1. Sr2TlSbO6 [#148]: HSE calculated minimum direct energy gap 2.35 eV
2. TeSeO4 [#46]: HSE calculated minimum direct energy gap 4.31 eV
3. layered hexagonal MoMgN2: HSE calculated minimum direct energy gap 2.38 eV
4. LiBC (lithium borocarbide) [#194]: HSE calculated minimum direct energy gap 1.95 eV, crystallographic density Dx 2.19 g/cm^3, ΔE vs. competing phases -96 meV per atom
5. Al2SbP [I-42d]: HSE calculated minimum direct energy gap 1.80 eV, calculated SOC-corrected band gap 1.70 eV
6. Cd2ZnSe3 [Cmc21]: HSE06+D3 calculated minimum direct energy gap 1.88 eV, calculated SOC-corrected band gap 1.75 eV, crystallographic density Dx 5.67 g/cm^3, ΔE vs. competing phases 4 meV per atom [lab value: Cd2ZnSe3 (alloy, P63mc): band gap 1.99 eV (295 K, photoluminescence)]
7. CaLi2I4 [#65]: HSE calculated minimum direct energy gap 4.83 eV
8. ZrMnO3 [#148]: r²SCAN+U calculated minimum direct energy gap 3.70 eV
9. Ga2SiTe [#122]: HSE calculated minimum direct energy gap 1.57 eV, calculated SOC-corrected band gap 1.29 eV
10. Ga4Pb3O12 [#2]: r²SCAN calculated minimum direct energy gap 0.56 eV
11. Mn3Li4O8 [#12]: r²SCAN+U calculated minimum direct energy gap 2.03 eV
12. ordered Hg0.5Cd0.5Te [#160]: HSE calculated minimum direct energy gap 0.59 eV
13. CaCoN [P42/mmc]: r²SCAN calculated minimum direct energy gap 0.19 eV
14. alpha-lithium orthoborate: HSE calculated minimum direct energy gap 7.35 eV
15. BeTe [F-43m]: HSE calculated minimum direct energy gap 4.49 eV [lab value: smallest direct gap 4.1 eV (zinc blende, 300 K, optical reflection)]
16. Al2Ag2Te3S [#5]: HSE06+D3 calculated minimum direct energy gap 2.25 eV, calculated SOC-corrected band gap 2.13 eV, crystallographic density Dx 5.31 g/cm^3, ΔE vs. competing phases 46 meV per atom
17. Ga4Ba3O9 [#2]: HSE calculated minimum direct energy gap 4.74 eV